First-principles data

interface between V4As3 and Si(111) by r2SCAN with HSE06 band edges (remark: this method failed its lab check) → E_c − E_F at the interface 0.64 eV, E_F − E_v at the interface 0.48 eV
single-layer ZrS2/Ta(110) by r2SCAN+rVV10 (remark: the sheet didn't stay whole) → energy per unit area to separate the interface into unrelaxed slabs 3.207 J m-2, out-of-plane spacing between the 2D layer and the electrode 1.90 angstrom, work function Φ of the contact 4.931 eV, vacuum level (VL) shift due to the added sheet 0.186 eV
cubic AlP (F-43m) by r²SCAN (remark: a coarse k-mesh leaves it low) → clamped-ion permittivity 7.3 [experiment: electronic permittivity 7.54]
In0.9375Al0.0625P/InAs0.4375P0.5625 heterostructure on InP(001) by HSE06+SOC → CBM of InAs0.4375P0.5625 relative to In0.9375Al0.0625P -0.284 eV, VBM of In0.9375Al0.0625P relative to InAs0.4375P0.5625 -0.303 eV, calculated energy gap of In0.9375Al0.0625P 1.483 eV, calculated energy gap of InAs0.4375P0.5625 0.896 eV
HfZrO4(101) (P-1) [baddeleyite (-101)] covered by Ag(110) (Fm-3m) by r2SCAN+rVV10 (remark: this method failed a lab check: work of separation) → work of separation W_sep 0.83 J m-2
interface between PdTe and Ge(111) by r²SCAN → interfacial energy γ 0.50 J m-2
Ir(111)/M′-fergusonite-structured YTaO4(010) stack by r2SCAN+rVV10 → vertical distance across the interface 2.11 angstrom
MoO3(100) (Pnma) covered by Al(110) (Fm-3m) by r2SCAN+rVV10 → shortest interatomic distance across the interface 1.72 angstrom, interfacial dipole shift -2.49 eV
Ag(001) on NbSi2(11−21) (C40 structure) by r2SCAN+rVV10 → work of separation W_sep 2.18 J m-2, work of adhesion (capped at twice the metal surface energy) 2.18 J m-2, contact angle 47 °, vertical distance across the interface 2.07 angstrom
Al2O3/crystalline ZrN interface, with 2 interfacial O atoms per nm² by r2SCAN with HSE06 band edges (remark: a learned potential made the glass; doubtful) → E_F − E_v at the interface 4.434 eV
Mo0.75W0.25S2/ZrSSe van der Waals heterostructure by HSE06 with r2SCAN's spin-orbit shift → calculated energy gap of ZrSSe 1.376 eV, calculated energy gap of Mo0.75W0.25S2 2.064 eV
SrMg2As2(0001) (P-3m1) with a CrBr3(0001) (R-3) overlayer by r2SCAN+rVV10 with HSE06 band edges → VBM of CrBr3 relative to SrMg2As2 -2.08 eV, CBM of CrBr3 relative to SrMg2As2 -0.94 eV
Fm-3m Mg2Si(111) on P63mc BeO(10-10) by r2SCAN+rVV10 → work of separation W_sep 0.60 J m-2, shortest interatomic distance across the interface 2.18 angstrom, interfacial dipole shift 0.36 eV
Al0.875Ga0.125Sb/In0.875Ga0.125As0.875Sb0.125 heterostructure on InAs(001) by HSE06+SOC → CBM of In0.875Ga0.125As0.875Sb0.125 relative to Al0.875Ga0.125Sb -1.317 eV, VBM of Al0.875Ga0.125Sb relative to In0.875Ga0.125As0.875Sb0.125 0.136 eV, calculated energy gap of Al0.875Ga0.125Sb 1.358 eV, calculated energy gap of In0.875Ga0.125As0.875Sb0.125 0.177 eV
BeO(10-10) (P6_3mc) with a CsH(100) (Fm-3m) overlayer by r2SCAN+rVV10 with HSE06 band edges → VBM of CsH relative to BeO 2.07 eV, CBM of CsH relative to BeO -4.30 eV
Cc Cu2SiSe3(010) on Ia-3 Dy2O3(110) by r2SCAN+rVV10 with HSE06 band edges (remark: 4f levels left out) → VBM of Cu2SiSe3 relative to Dy2O3 3.31 eV, CBM of Cu2SiSe3 relative to Dy2O3 -0.77 eV
Pt7Cu on InP(110) by r2SCAN with HSE06 band edges (remark: this method failed its lab check) → E_c − E_F at the interface 0.21 eV, E_F − E_v at the interface 1.13 eV
Cu2WS4(001) (I-42m) with a RbF(100) (Fm-3m) overlayer by r2SCAN+rVV10 with HSE06 band edges → VBM of RbF relative to Cu2WS4 -1.20 eV, CBM of RbF relative to Cu2WS4 4.24 eV
ZrO2/crystalline HfTa interface, with 7 interfacial O atoms per nm² by r²SCAN (remark: a learned potential made the glass) → workfunction of the detached gate metal 3.992 eV, work per unit area to separate the interface without relaxation 3.422 J m-2
CuAlO2(10-10) (P6_3/mmc) with a PbS(100) (Fm-3m) overlayer by r2SCAN+rVV10 with HSE06 band edges → VBM of PbS relative to CuAlO2 2.03 eV
interface between TaSi2 and GaAs(110) by r2SCAN with HSE06 band edges (remark: this method failed a lab check: a barrier's change between two contacts on one III–V crystal; this method failed a lab check: a barrier's change between two nitrides or other such compounds on Si or Ge) → E_c − E_F at the interface 0.73 eV, E_F − E_v at the interface 0.50 eV [experiment: TaSi2 on GaAs: Schottky barrier for electrons 0.79 eV (amorphous sputtered silicide, annealed 450 C 2 min)]
WSTe on PtSe2 by r2SCAN+rVV10 with HSE06 band edges (remark: this method failed a lab check: barrier for holes) → VBM of PtSe2 relative to WSTe -1.043 eV
Nb6C5(021) (C2/m) covered by NbN(10-10) (P-6m2) by r2SCAN+rVV10 → work of separation W_sep 2.40 J m-2, shortest interatomic distance across the interface 2.00 angstrom, contact potential difference Φ(NbN) − Φ(Nb6C5) 2.03 eV
CuAlO2(01-12) (R-3m) covered by Cs2O(10-14) (R-3m) by r2SCAN+rVV10 → work of separation W_sep 0.88 J m-2, shortest interatomic distance across the interface 1.76 angstrom, interfacial dipole shift -2.87 eV
Fe(110) (Im-3m) on Ba4As2O(001) (I4/mmm) by r2SCAN+rVV10 with HSE06 band edges (remark: this method failed a lab check: a barrier's change between two metals on one substrate) → E_c − E_F at the interface -0.10 eV, E_F − E_v at the interface 1.23 eV
Zr(0001)/C-terminated ζ-Fe2N-structured W2C(110) stack by r2SCAN+rVV10 → vertical distance across the interface 1.73 angstrom
YAu on GaP(110) by r²SCAN → interfacial energy γ -0.33 J m-2
MgAl2Se4(0001) (R-3m) covered by AgInS2(110) (I-42d) by r2SCAN+rVV10 → work of separation W_sep 0.18 J m-2, shortest interatomic distance across the interface 3.50 angstrom, interfacial dipole shift 0.12 eV
SrTiO3/K0.5Na0.5Ta0.25Nb0.75O3 on Sr0.5Pb0.5TiO3(001) by a dielectric-dependent hybrid+SOC → VBM of SrTiO3 relative to K0.5Na0.5Ta0.25Nb0.75O3 0.284 eV, calculated energy gap of SrTiO3 3.439 eV, calculated energy gap of K0.5Na0.5Ta0.25Nb0.75O3 3.250 eV
Al0.6875Ga0.3125Sb/In0.0625Ga0.9375Sb on In0.0625Ga0.9375Sb(001) by HSE06+SOC → CBM of In0.0625Ga0.9375Sb relative to Al0.6875Ga0.3125Sb -0.569 eV, VBM of Al0.6875Ga0.3125Sb relative to In0.0625Ga0.9375Sb -0.319 eV, calculated energy gap of Al0.6875Ga0.3125Sb 1.365 eV, calculated energy gap of In0.0625Ga0.9375Sb 0.478 eV
GaAs(110) (F-43m) with a Si(110) (Fd-3m) overlayer by HSE06 → VBM of Si relative to GaAs -0.27 eV [experiment: the interface of Si with GaAs: valence band offset 0.05 eV (in size, GaAs layer deposited on Si, strain state unknown)]
SrCaSi(100) (Pnma) covered by TcP3(100) (Pnma) by r2SCAN+rVV10 → work of separation W_sep 1.36 J m-2, shortest interatomic distance across the interface 2.29 angstrom, interfacial dipole shift 2.78 eV